[GGA-PBEsol] Ni3Au [Imm2]: net magnetic moment μ = 0.39 μ_B/atom [experiment: Ni0.75Au0.25 (alloy, Fm-3m): saturation moment per atom = 0.32 μB (quenched solid solution, from saturation magnetisation extrapolated to 0 K)]
[PET-OMAD-S (machine-learned potential)] trigonal ordered Cd₀.₅Zn₀.₅Se₀.₅Te₀.₅ [P3m1], (11-20) biaxial strain, ε = +2.25%: volume = 28.8 A^3/atom
[GGA-PBEsol] orthorhombic Y₂Re₂AlSb [Amm2], cell parameters taken from Y₂Mn₂AlSb: theoretical energy gap = 0.00 eV
[PET-OMat-S (machine-learned potential)] cubic PtCuNi [F-43m]: G_VRH = 3.74 GPa, polycrystalline Young's modulus (Hill) = 11.13 GPa, c11 = 156.3 GPa, c12 = 145.4 GPa, c44 = 2.90 GPa, Poisson's ratio νH in the Hill approximation = 0.488
[r2SCAN meta-GGA] rhombohedral FeCo₃Ni [R3m]: formation enthalpy = -0.01 eV atom⁻¹
[DFT-LDA] hexagonal GaP: volume = 20.1 A^3/atom [experiment: GaP (F-43m): volume = 20.24 Å³/atom (diffraction)]
[r2SCAN meta-GGA] CsCl-type CuZr, uniaxially strained by +0.5% along [110]: near-Fermi-level density of states (DOS, window half-width ≈ 0.2 eV) = 1.387 states/eV per atom, average Fermi velocity = 2.912 10⁵ m/s, strain energy per atom = 0.159 meV per atom, uniaxial tensile stress (negative in compression) = 0.291 GPa
[DFT-LDA] hexagonal CrS [P6₃/mmc]: volume = 12.4 A^3/atom [experiment: volume = 14.81 Å³/atom (diffraction)]
[TPSS] monoclinic NbVMoO₈ [Cm] (remark: doubtful: it includes the strain energy of another functional's geometry): formation enthalpy = -2.22 eV atom⁻¹
[GGA-PBEsol] orthorhombic NiCu₂Sn [Pmmn], cell parameters taken from AgCu₂Sn: mean nearest-neighbor separation = 2.656 angstrom, average Ni-site bond length (12 nearest neighbors) = 2.791 angstrom
[vdW-DF-C09] rhombohedral BiFeO3 [R3c]: net magnetic moment μ = 0.00 μ_B/atom [experiment: BiFeO3 (perovskite): saturation moment per atom = 0.01 μB (in a saturating field, 5 K, weak ferromagnetism of canted antiferromagnet, epitaxial film, SQUID magnetometry)]
[DFT-LDA] Y2Sc5N7 [R-3m]: a-axis length = 3.217 angstrom, c-axis lattice parameter = 55.17 angstrom, ρ_calc = 5.044 g/cm3, mean nearest-neighbor separation = 2.261 angstrom, d_min(Y–first shell) = 2.347 angstrom, longest center-to-vertex distance in the Y coordination polyhedron = 2.347 angstrom